Calculated properties

Calculations on NbMo3S7Se in P3m1 (+1% biaxial strain in the (0001) plane) with BLYP yield a calculated band gap Eg of 0.0 eV.
Calculations on orthorhombic AlGa2N3 in Immm with LDA yield a calculated band gap Eg of 1.1 eV. In the lab, AlGa2N3 (alloy, P63mc) shows a band gap of 4.09 eV (film, photoluminescence peak).
With PBEsol, we obtain for hexagonal VTi3O8 in P6_3mc a calculated band gap Eg of 0.0 eV.
With PBE, we obtain for cubic ZrCu in Pm-3m (-3% biaxial strain parallel to (111)) a calculated band gap Eg of 0.0 eV.
With PBE0@PBE, we obtain for perovskite LuLaO3 (uniaxial strain ∥ [001]: +1%) a calculated band gap Eg of 8.2 eV. In experiments on unstrained LuLaO3 (perovskite, Pnma), the optical gap is 5.6 eV.
With PBEsol, we obtain for orthorhombic VSi in Amm2 (uniaxial strain ∥ [001]: -1%) a calculated band gap Eg of 0.0 eV.
With PW91, we obtain for Ge3Si3N8 in Cc (-1.5% biaxial strain in the (100) plane) a calculated band gap Eg of 3.5 eV.
Calculations on NaVSeS in P-6m2 with PBE yield a calculated band gap Eg of 0.2 eV.